With r²SCAN, averaged at 300 K, we obtain for hexagonal HgO an average hole effective mass of 2.21 m_e.
Calculations on FeH6LuNi (space group F-43m) with DFT-r2SCAN yield a magnetic moment per atom of 0.0 μB per atom.
Calculations on In3Se4 (space group R-3m) with anisotropic Eliashberg theory in PBEsol yield a T_c obtained by solving the anisotropic Eliashberg equations of 0.4 K.
With DFT-r2SCAN, we obtain for CsHfLiTe3 (space group Cmcm) an ε_s of 49.
Calculations on K4NaNb3O10 (space group Cm) with DFT-HSE06 yield a theoretical lowest direct bandgap of 4.79 eV.
Calculations on Rh2Si2Y (space group I4/mmm) with DFT-r2SCAN yield a density of 7.17 g/cm3, a signed distance to the hull of all other phases (positive above) of -101 meV per atom, a cohesive energy per atom of 6.06 eV/atom and a DOS at the Fermi level of 0.44 per eV per atom.
With r²SCAN with independent particles and HSE06's gap, we obtain for Sn3GeTeS3 (space group Pmn21) a photovoltaic efficiency limit for an absorber thickness of 50 nm of 12.1 %.
Calculations on In2Se2Te (space group I41md) with perturbation theory for the dielectric response (r²SCAN) yield an optical dielectric constant entering the Fröhlich polaron model of 5.95.
With DFT-r2SCAN, we obtain for As4BeSn2Zn (space group I-4) an average volume per atom of 24 Å^3/atom.
Calculations on Zr5BeSn3 (space group P63/mcm) with DFT-r2SCAN yield a magnetic moment per atom of 0.0 μB per atom.
Calculations on PdS6Ti3 (space group P31m) with DFT-HSE06 yield a theoretical lowest direct bandgap of 0.89 eV.
Calculations on BaH2 (space group P63/mmc) with HSE06+D3 yield an ε_s of 9.
With a learned potential, Reuss's bound at 300 K, on a structure that the potential relaxed and DFT didn't, we obtain for FeLiNi2O4 (space group I4/mmm) a K_R (300 K, MLIP) of 176.1 GPa.
With r²SCAN+rVV10, we obtain for BaBiIO2 (space group I4mm) a density of 6.97 g/cm3, a signed distance to the hull of all other phases (positive above) of 99 meV per atom and a cohesive energy per atom of 4.35 eV/atom.
With the Bethe-Salpeter equation (on r²SCAN's bands), we obtain for FGaO (space group Pmn21) an energy of the first bright exciton relative to the lowest singlet exciton of 0.000 meV.
With DFT-r2SCAN, we obtain for HfO2 (space group Pbcn) an average volume per atom of 12 Å^3/atom. In experiments on HfO2 (P21/c), the volume is 11.53 Å³/atom (diffraction).
Calculations on CGaV2 MAX phase with DFT-r2SCAN yield a line resistivity at 8 nm linewidth and 300 K (square cross-section, r2SCAN) of 26.8 uOhm cm.
Calculations on SrAlSiH (space group P3m1) with r²SCAN+rVV10 with independent particles and r²SCAN+rVV10's gap yield an electronic contribution to the relative permittivity at the independent-particle level of 11.87 and a polarization-dependent absorption edge shift of 0.00 eV.
Calculations on Cs2KSc3Zr2S10 (space group Cm) with r²SCAN+rVV10 yield a magnetic moment per atom of 0.0 μB per atom.
With DFT-r2SCAN, we obtain for Na3As-type Li3P a density of 1.47 g/cm3, a signed distance to the hull of all other phases (positive above) of -114 meV per atom and a cohesive energy per atom of 2.83 eV/atom. In the lab, Li3P (P63/mmc) shows a density of 1.43 g/cm³ (Na3As type, 298 K).
With DFT-r2SCAN, we obtain for NiSbTe (space group P3m1) a magnetic moment per atom of 0.0 μB per atom.
With r²SCAN+rVV10, we obtain for MoP2 (space group Cmc21) an E_form of -0.6 eV/atom.
Calculations on AgAuH2S2 (space group P2/c) with r²SCAN+D4 yield a magnetic moment per atom of 0.0 μB per atom.
With DFT-r2SCAN, we obtain for H5Na2Pt (space group P4/mmm) a density of 4.35 g/cm3, a signed distance to the hull of all other phases (positive above) of 40 meV per atom, a cohesive energy per atom of 2.84 eV/atom and a DOS at the Fermi level of 0.05 per eV per atom.
Calculations on KLi2N2Ni2 (space group Cmmm) with r²SCAN+rVV10 yield an E_form of -0.3 eV/atom.
With DFT-r2SCAN, we obtain for HO2SrV (space group P4/mmm) an E_form of -2.3 eV/atom.
Calculations on HfAl4 (space group I4/m) with DFT-r2SCAN yield a magnetic moment per atom of 0.0 μB per atom.
Calculations on Nb3S6Sb (space group Cm) (temperature: 300) with Boltzmann equation in PET-MAD, on a structure that the potential relaxed and DFT didn't yield an off-diagonal fraction κ_OD/κ_L at room temperature (phonon Boltzmann transport, MLFF) of 2 %, a relative contribution of four-phonon processes to the scattering of heat-carrying modes at room temperature, from the Boltzmann transport equation with a machine-learned potential of 10 % and a Λ_50 at room temperature (phonon BTE, MLIP) of 37.1 nm.
Calculations on P3Sc7 (space group P63mc) with PBEsol, Reuss's bound at 300 K yield a B_R (300 K, PBEsol) of 78.5 GPa.
With G0W0 with spin-orbit coupling, we obtain for ClHO3Pb3 (space group Pmc21) a theoretical E_g of 3.4 eV.
With isotropic Eliashberg theory in r²SCAN, we obtain for Tl2In (space group I4/mmm) an isotropic Eliashberg T_c of 3.8 K.
With DFT-r2SCAN, we obtain for Bi2Cl4HgSe2 (space group Pnnm) an ε_s of 47.